The neutral germanium vacancy in monoclinic SnGeSiN$_4$ (No. 11) (28-atom cell) was studied in DFT (PBEsol), where its net spin moment of the cell equals 4 μB and its largest spin moment on one atom equals 0.679 μB.
Within DFT-LDA, the (11$\bar{2}$0) rhombohedral ordered Na$_{0.5}$K$_{0.5}$Cl surface (No. 166) (10.6 Å film) is found to have a computed smallest direct gap of 4.078 eV.
The neutral silicon vacancy (5-fold site) in tetragonal Sc$_4$BaSi$_3$ (No. 123) (32-atom cell) was studied in r2SCAN meta-GGA, where its density of states within about 0.4 eV of the Fermi level equals 0.705 states/eV per atom.
Within DFT (PBE), monoclinic NiPtIr$_2$Si$_4$ (No. 6) is found to have a formation energy of -0.66 eV/atom.
Within RPBE, the (100) tetragonal ordered Sn$_{0.5}$Si$_{0.5}$ surface (No. 119) (16.1 Å film) is found to have a work function of 3.92 eV.
Cd2SnO4 (Pbam) was studied in DFT-LDA (remark: doubtful: it includes the strain energy of another functional's geometry), where its formation energy equals -1.63 eV/atom.
Within DFT (PBE), the (001) surface of Ti2SnGeO8 (Immm) (9.8 Å film) (remark: doubtful: it includes the strain energy of another functional's geometry) is found to have a surface energy of 0.61 J/m2.
AgBiI4 (Imma) was studied in revPBE, where its computed band gap equals 1.05 eV. In experiments on AgBiI4 (rudorffite, hexagonal setting, R-3m), the band gap is 1.72 eV (powder, UV-vis diffuse reflectance).
A sheet of tetragonal FeSe (iron selenide) (No. 129) (2 layers) was studied in DFT-LDA (remark: doubtful), where its computed band gap equals 0.00 eV.
Within rev-vdW-DF2, tetragonal VTa$_2$C$_3$ (No. 139) is found to have a density of states within about 0.4 eV of the Fermi level of 0.415 states/eV per atom.
The neutral oxygen vacancy (next to 2 Zr) in orthorhombic ordered PbZr$_{0.5}$Ti$_{0.5}$O$_3$ (No. 25) (30-atom cell) was studied in r2SCAN0 (remark: doubtful), where its computed widest gap near the Fermi level equals 2.293 eV.
Within DFT-LDA, the (110) orthorhombic ordered PbTe$_{0.5}$Se$_{0.5}$ surface (No. 26) (9.6 Å film) is found to have an ionization potential of 4.77 eV.